In the lab, LiIO3 (P63) shows an electronic permittivity of 3.06 (along c, measured optical dielectric tensor). With r²SCAN, we obtain for lithium iodate in P6_3, no. 173 (on the r2SCAN+rVV10 structure) an ion-clamped dielectric constant of 3.58.

Calculations on scheelite-type lithium gadolinium tetrafluoride (on the r2SCAN+D3 structure) with HSE (remark: on the structure from r²SCAN+D3) yield an ion-clamped dielectric constant of 2.24.

As measured, BiTeI (P3m1) has an electronic permittivity of 19 (in the basal plane). With r²SCANh, we obtain for BiTeI in P3m1 an ion-clamped dielectric constant of 9.15.

In the lab, KMgF3 (Pm-3m) shows an electronic permittivity of 2.04 (cubic perovskite). Calculations on perovskite potassium trifluoromagnesate in Pm-3m, no. 221 with r²SCAN yield an ion-clamped dielectric constant of 2.01.

With HSE, we obtain for spinel zinc chromite (on the r2SCAN+D4 structure) (remark: on the structure from r²SCAN+D4) an ion-clamped dielectric constant of 4.36.

Calculations on stibiocolumbite (NbSbO4) with GGA-PBEsol yield an ion-clamped dielectric constant of 6.37.

As measured, C (Fd-3m) has an electronic permittivity of 5.7 (diamond). Calculations on carbon in Fd-3m, no. 227 (on the r2SCAN structure) with GGA-PBEsol (remark: on the structure from r²SCAN) yield an ion-clamped dielectric constant of 5.88.

Experiment gives Ge (Fd-3m) an electronic permittivity of 15.8 (table mostly at 300 K). With r²SCAN with independent particles and HSE06's gap, we obtain for diamond-cubic Ge in Fd-3m (on the r2SCAN structure) an ion-clamped dielectric constant of 15.3.

As measured, NaI (Fm-3m) has an electronic permittivity of 3.01 (293 K). With HSEsol, we obtain for rock-salt sodium iodide an ion-clamped dielectric constant of 3.24.

In experiments on Y3Fe5O12 (Ia-3d), the electronic permittivity is 4.84 (garnet). Calculations on yttrium iron garnet in Ia-3d, no. 230 (on the r2SCAN structure) with HSE (remark: on the structure from r²SCAN) yield an ion-clamped dielectric constant of 4.60.

In the lab, CuBr (F-43m) shows an electronic permittivity of 4.4. Calculations on γ-CuBr in F-43m (on the r2SCAN+D4 structure) with r²SCAN yield an ion-clamped dielectric constant of 5.12.

With RPBE, we obtain for tetragonal scheelite BiVO4 in I41/a an ion-clamped dielectric constant of 6.81.

With HSE, we obtain for GdAlO3 perovskite in Pnma (on the r2SCAN+D3 structure) (remark: on the structure from r²SCAN+D3) an ion-clamped dielectric constant of 3.93.

In experiments on BaZrO3 (Pm-3m), the electronic permittivity is 4. Calculations on cubic barium zirconium oxide in Pm-3m, no. 221 with B3LYP yield an ion-clamped dielectric constant of 4.21.

When Y3Al5O12 (Ia-3d) is measured, the electronic permittivity is 3.5 (garnet). With revPBE, we obtain for yttrium aluminum garnet (Y3Al5O12) an ion-clamped dielectric constant of 3.62.

Calculations on barite (barium sulphate) with PBE0 yield an ion-clamped dielectric constant of 2.62.